1. hexagonal tungsten carbide (P-6m2, hexagonal), uniaxial strain ∥ [0001]: +2.4%: DFT-PBEsol density of states within about 0.2 eV of the Fermi energy 0.134 states/eV per atom, direction-averaged Drude plasma frequency 3.119 eV, ab-plane unscreened plasma frequency 2.870 eV, c-axis Drude plasma frequency 3.565 eV, orientation-averaged ρλ product 28.45 10⁻¹⁶ Ω m², basal-plane resistivity scaling figure of merit (ρ0λ) 31.50 10⁻¹⁶ Ω m²
2. rock-salt HfN (Fm-3m), -2.4% biaxial strain in the (110) plane: DFT-r2SCAN density of states within about 0.2 eV of the Fermi energy 0.282 states/eV per atom, average vF 11.29 10⁵ m/s, direction-averaged Drude plasma frequency 9.468 eV, orientation-averaged ρλ product 6.517 10⁻¹⁶ Ω m², strain energy per atom 23.34 meV atom⁻¹, average of the two in-plane principal stresses (tension taken as positive) -14.09 GPa; vs measured: HfN (Fm-3m): plasma energy = 7.3 eV (film, 295 K, Drude-Lorentz fit to published optical spectra)
3. Ti-Zn compound TiZn3 (Fm-3m, cubic): DFT-r2SCAN density of states within about 0.2 eV of the Fermi energy 0.446 states/eV per atom, average vF 3.902 10⁵ m/s
4. rock-salt HfC (Fm-3m), at 16 GPa: DFT-r2SCAN density of states within about 0.2 eV of the Fermi energy 0.122 states/eV per atom, direction-averaged Drude plasma frequency 3.693 eV, orientation-averaged ρλ product 27.35 10⁻¹⁶ Ω m²
5. NbTiCN (P3m1, trigonal): DFT-PBE density of states within about 0.2 eV of the Fermi energy 0.753 states/eV per atom, average vF 2.394 10⁵ m/s
6. Ti-Ru-Ag-Al compound TiRuAgAl (I-4m2, tetragonal): DFT-PBEsol density of states within about 0.2 eV of the Fermi energy 0.663 states/eV per atom, average vF 3.440 10⁵ m/s, elastic tensor component C11 195.3 GPa, elastic tensor component C12 205.0 GPa, elastic tensor component C13 129.4 GPa, elastic tensor component C33 240.8 GPa
7. tantalum tungsten nitride TaWN2 (P-6m2, hexagonal): DFT-r2SCAN density of states within about 0.2 eV of the Fermi energy 0.407 states/eV per atom, average vF 5.540 10⁵ m/s
8. Heusler YAu2In (Fm-3m): WC density of states within about 0.2 eV of the Fermi energy 0.413 states/eV per atom, average vF 8.380 10⁵ m/s
9. CsCl-type LiHg: DFT-PBEsol density of states within about 0.2 eV of the Fermi energy 0.295 states/eV per atom, average vF 12.22 10⁵ m/s, Hill shear modulus 20.88 GPa, Young's modulus E in the Hill approximation 53.37 GPa, elastic tensor component C11 54.41 GPa, elastic tensor component C12 32.95 GPa
10. alpha-hafnium: rev-vdW-DF2 density of states within about 0.2 eV of the Fermi energy 0.772 states/eV per atom, average vF 3.879 10⁵ m/s
11. tungsten hafnium silicide WHfSi (I4mm, tetragonal): rSCAN density of states within about 0.2 eV of the Fermi energy 0.374 states/eV per atom, average vF 4.433 10⁵ m/s
12. white tin (tin): PBEsol+SOC density of states within about 0.2 eV of the Fermi energy 0.461 states/eV per atom, average vF 12.78 10⁵ m/s
13. indium aluminum silicide InAlSi (F-43m, cubic), constrained to the LiAlSi lattice: DFT (LDA) density of states within about 0.2 eV of the Fermi energy 0.323 states/eV per atom, average vF 9.469 10⁵ m/s
14. La-Zn compound LaZn (Pm-3m, cubic), biaxial ε∥ = -1.5%, (110) plane: LDA (VWN) density of states within about 0.2 eV of the Fermi energy 0.995 states/eV per atom, average vF 4.513 10⁵ m/s
15. CsCl-type TaMo: DFT-PBEsol density of states within about 0.2 eV of the Fermi energy 0.590 states/eV per atom, average vF 8.015 10⁵ m/s, direction-averaged Drude plasma frequency 8.176 eV, orientation-averaged ρλ product 6.670 10⁻¹⁶ Ω m²
16. RuCu2Al (F-43m): AM05 (remark: doubtful) density of states within about 0.2 eV of the Fermi energy 0.372 states/eV per atom